Task: estimate the MACE-MPA-0 (machine-learned potential) result for Cu7Ni [Cmmm, no. 65] (at 16 GPa).
Answer: volume per atom 10.8 Å^3/atom

Task: estimate the vdW-DF2 result for InLiY6 [P-6m2, no. 187].
Answer: volume per atom 30.6 Å^3/atom

Q: What does LDA give for PbSe3Zr [R3m, no. 160]?
A: The volume per atom is 25.3 Å^3/atom.

Q: What does PET-MAD-S 1.6 (machine-learned potential) give for anatase O2Ti ((001)-plane biaxial strain: +1%)?
A: The volume per atom is 11.4 Å^3/atom.
Experiment gives unstrained O2Ti (I41/amd) a volume of 11.36 Å³/atom (diffraction).

Task: estimate the MACE-MPA-0 (machine-learned potential) result for IrAg2CuAl2 [P-4m2] (at 12 GPa).
Answer: volume per atom 16.6 Å^3/atom

Task: estimate the PBEsol+D3(BJ) result for AgF2H [R-3m, no. 166].
Answer: volume per atom 13.6 Å^3/atom

Task: estimate the PET-OMAD-S (machine-learned potential) result for H6HgPb2 [I4/mmm, no. 139].
Answer: volume per atom 12.2 Å^3/atom

Task: estimate the PBE result for ordered Sn0.25Si0.75 [P3m1, no. 156].
Answer: volume per atom 24.0 Å^3/atom

Q: What does PET-OMAD-S (machine-learned potential) give for HfNbSi4Ti2 [Pmmm, no. 47]?
A: The volume per atom is 15.3 Å^3/atom.

Q: What does PET-OMat-S (machine-learned potential) give for LaRh3 [R-3m, no. 166]?
A: The volume per atom is 18.4 Å^3/atom.
In experiments on it, the volume is 18.06 Å³/atom (diffraction).

Q: What does PET-OMat-S (machine-learned potential) give for simple cubic Bi?
A: The volume per atom is 35.3 Å^3/atom.
In experiments on Bi (R-3m), the volume is 35.07 Å³/atom (78 K, diffraction).

Q: What does PBE give for CSiTaZr [R3m, no. 160]?
A: The volume per atom is 15.1 Å^3/atom.

Task: estimate the rev-vdW-DF2 result for ReS2Te2W [P-6m2, no. 187] (at 1 GPa).
Answer: volume per atom 21.2 Å^3/atom

Q: What does MACE-MPA-0 (machine-learned potential) give for HfO8TiZr2 [I-42m, no. 121]?
A: The volume per atom is 11.4 Å^3/atom.

Q: What does PET-MAD-S 1.6 (machine-learned potential) give for C6Si5Sn [P3m1, no. 156]?
A: The volume per atom is 11.3 Å^3/atom.

Q: What does PET-OMAD-S (machine-learned potential) give for Ca2Ni6P5 [I4/mmm] (at 2 GPa)?
A: The volume per atom is 13.1 Å^3/atom.

Task: estimate the RPBE result for rock-salt SnTe.
Answer: volume per atom 33.8 Å^3/atom
Experiment gives SnTe (Fm-3m) a volume of 31.45 Å³/atom (diffraction).

Q: What does PBE give for Hf2SSeSi2 [P4mm, no. 99] (under uniaxial strain of +1.5% in the [001] direction)?
A: The volume per atom is 17.8 Å^3/atom.

Q: What does SevenNet-0+D3(BJ) (machine-learned potential) give for MgO6Sc2Zr [P4/mmm, no. 123]?
A: The volume per atom is 12.4 Å^3/atom.

Task: estimate the LDA result for Al3As2Sb [Cm, no. 8].
Answer: volume per atom 24.6 Å^3/atom

Task: estimate the PET-OMAD-S+D3(BJ) (machine-learned potential) result for ordered In0.6Al0.4As [R3m, no. 160].
Answer: volume per atom 25.3 Å^3/atom

Q: What does PBEsol give for MoPdSi2 [P21, no. 4]?
A: The volume per atom is 14.0 Å^3/atom.

Task: estimate the rev-vdW-DF2 result for BiGeSb3Te7 [P3m1, no. 156] ((0001)-plane biaxial strain: -3.6%).
Answer: volume per atom 31.0 Å^3/atom

Task: estimate the PBEsol result for Ni2PdPt [C2/m, no. 12] ((001)-plane biaxial strain: -2%).
Answer: volume per atom 12.6 Å^3/atom